crystal, space group, case, functional, remark, net spin moment [μB/atom], experiment
PtVS2Se2, #156, lattice parameters set to SnPtS2Se2 values, PBE+D3(BJ), -, 0.19, -
NiPtCo6Fe6, #99, -, DFT-PBEsol, -, 2.00, -
MnAgO2, #194, -, vdW-DF, not the ground state, 0.99, -
CrNbS4, Cmmm, -, DFT-PBE, -, 0.44, -
NiCo4Fe5, #123, -, DFT (LDA), -, 2.05, "NiCo4Fe5 (alloy, Im-3m): saturation moment per atom = 2.126 μB (300 K, VSM saturation at room temperature)"
MnNaSb, #129, under uniaxial strain of -2% in the [110] direction, DFT-PBEsol, -, 0.00, -
VTiO4, #65, "under biaxial strain of +1% in the (010) plane, other dimensions fixed", DFT-PBEsol, -, 0.17, -
fcc Fe, Fm-3m, -, DFT-r2SCAN, not the ground state, 2.80, "Fe (fcc, Fm-3m): saturation moment per atom = 2.5 μB (film, metastable fcc, epitaxial, high-spin, lattice constant 3.65 A)"
Ni5Lu, #191, "under biaxial strain of +2.4% in the (11-20) plane, other dimensions fixed", WC, -, 0.26, -
MnCd3O4, #221, under uniaxial strain of -4.5% in the [001] direction, DFT-PBEsol, -, 0.00, -
FeBaSTe, #25, -, DFT-PBE, -, 0.72, -
ordered Hf0.5Ti0.5VO4, #6, -3% isotropic strain within the (001) plane, DFT-PBEsol, -, 0.17, -
Ni2Pt2Co2FeMn, #123, -1.2% isotropic strain within the (001) plane, DFT-r2SCAN, -, 1.52, -
NiCu2Ru, P4/mmm, -, DFT-PBEsol, -, 0.41, -
VMn3O8, C2/m, -, DFT-PBE, doubtful, 0.30, -
V3AsO7, R3m, -, PBE+U, -, 0.55, -